Calculated properties

TaWS3Se in Cm was studied in rVV10, where its density of states within about 0.2 eV of the Fermi level equals 0.517 states/eV per atom. Within r2SCAN meta-GGA, the (100) surface of Ti2VPd8 in C2/m (13.1 Å film) is found to have a density of states within about 0.2 eV of the Fermi level of 0.728 states/eV per atom. A (110) slab of Ba<sub>2</sub>CaFeO<sub>6</sub> in No. 225 (slab thickness = 8.7 Å) was studied in HSE06 hybrid DFT, where its density of states within about 0.2 eV of the Fermi level equals 0.168 states/eV per atom, its spin polarisation near the Fermi level equals -100 % and its largest spin moment on one atom equals 2.741 μB. A (100) slab of Ag<sub>4</sub>Al<sub>3</sub> in No. 71 (slab thickness = 6.1 Å) was studied in r2SCAN+SOC (remark: doubtful), where its density of states within about 0.2 eV of the Fermi level equals 0.383 states/eV per atom. Within GGA-PBEsol, MoIr<sub>8</sub> in No. 139 is found to have a density of states within about 0.2 eV of the Fermi level of 0.781 states/eV per atom, a shear modulus (Hill average) of 237.4 GPa, a Young's modulus (Hill average) of 588.5 GPa, an elastic constant C11 of 716.2 GPa, an elastic constant C12 of 152.4 GPa and an elastic constant C13 of 257.5 GPa. A (100) slab of SrPd<sub>2</sub>Sb in No. 62 (slab thickness = 7.8 Å) was studied in r2SCAN+SOC, where its density of states within about 0.2 eV of the Fermi level equals 0.654 states/eV per atom. Within HSE06 hybrid DFT, ThCr2Si2-type NdCo2P2 is found to have a density of states within about 0.2 eV of the Fermi level of 0.259 states/eV per atom, a spin polarisation near the Fermi level of -5.10 % and a largest spin moment on one atom of 2.982 μB. In the lab, it shows an ordered moment of 2.78 μB (for Nd, 2 K, neutron powder diffraction). Within HSE06 hybrid DFT, a (111) slab of PdIn<sub>2</sub> in No. 225 (slab thickness = 14.7 Å) is found to have a density of states within about 0.2 eV of the Fermi level of 0.320 states/eV per atom. Within HISS, the (111) surface of PuRh3 in Pm-3m (6.8 Å film) (remark: doubtful: the cells may be in different spin or electronic states, so their differences needn't come from the stated change) is found to have a density of states within about 0.2 eV of the Fermi level of 0.711 states/eV per atom. Within GGA-PBEsol, In<sub>3</sub>Se<sub>4</sub> in No. 12 is found to have a density of states within about 0.2 eV of the Fermi level of 0.213 states/eV per atom, a shear modulus (Hill average) of 18.30 GPa, a Young's modulus (Hill average) of 48.11 GPa, a Poisson's ratio (Hill average) of 0.315, a longitudinal speed of sound in a polycrystal of 3.334 km/s and a transverse speed of sound in a polycrystal of 1.733 km/s. A (110) slab of TiMo<sub>2</sub> in No. 139 (slab thickness = 8.8 Å) was studied in MVS, where its density of states within about 0.2 eV of the Fermi level equals 0.818 states/eV per atom. A (100) slab of NbCoAl in No. 62 (slab thickness = 6.0 Å) was studied in GGA-PBEsol, where its density of states within about 0.2 eV of the Fermi level equals 1.069 states/eV per atom. Within r2SCAN meta-GGA, a (110) slab of Ti<sub>2</sub>Nb<sub>3</sub>N<sub>5</sub> in No. 139 (slab thickness = 6.5 Å) is found to have a density of states within about 0.2 eV of the Fermi level of 0.578 states/eV per atom. Within HSE06 hybrid DFT, the (100) surface of Mg2HfGa5 in I4/mmm (10.0 Å film) is found to have a density of states within about 0.2 eV of the Fermi level of 0.368 states/eV per atom. Within GGA-PBEsol, Ta in No. 229 is found to have a density of states within about 0.2 eV of the Fermi level of 1.334 states/eV per atom and a mean Fermi velocity of 6.030 10⁵ m/s. Within GGA-PBEsol, a (10-10) slab of BaNi<sub>2</sub>Si in No. 194 (slab thickness = 13.9 Å) is found to have a density of states within about 0.2 eV of the Fermi level of 0.739 states/eV per atom. Within HSE06 hybrid DFT, a (110) slab of Sc<sub>2</sub>Zr<sub>3</sub>C<sub>4</sub> in No. 12 (slab thickness = 12.5 Å) is found to have a density of states within about 0.2 eV of the Fermi level of 0.260 states/eV per atom. Within GGA-PBEsol, a (11-20) slab of GeSi<sub>3</sub>C in No. 166 (slab thickness = 7.2 Å) is found to have a density of states within about 0.2 eV of the Fermi level of 0.275 states/eV per atom. A (010) slab of Sr<sub>2</sub>Cu in No. 62 (slab thickness = 4.3 Å) was studied in GGA-PBEsol, where its density of states within about 0.2 eV of the Fermi level equals 0.706 states/eV per atom. Within r2SCAN meta-GGA, the (110) surface of Ti8Nb in I4/mmm (6.1 Å film) is found to have a density of states within about 0.2 eV of the Fermi level of 1.980 states/eV per atom. A (001) slab of Ir<sub>2</sub>Co<sub>5</sub> in No. 12 (slab thickness = 11.2 Å) was studied in mTASK, where its density of states within about 0.2 eV of the Fermi level equals 0.668 states/eV per atom, its spin polarisation near the Fermi level equals -61.62 % and its largest spin moment on one atom equals 2.352 μB. Within SOGGA, ordered Hf<sub>0.2</sub>Zr<sub>0.8</sub>Zn in No. 123 is found to have a density of states within about 0.2 eV of the Fermi level of 0.252 states/eV per atom. A (100) slab of HfNb<sub>4</sub>N<sub>5</sub> in No. 87 (slab thickness = 14.1 Å) was studied in rev-vdW-DF2, where its density of states within about 0.2 eV of the Fermi level equals 0.340 states/eV per atom. Within HSE06 hybrid DFT, a (11-20) slab of Ca<sub>3</sub>La<sub>2</sub> in No. 166 (slab thickness = 3.7 Å) is found to have a density of states within about 0.2 eV of the Fermi level of 1.350 states/eV per atom.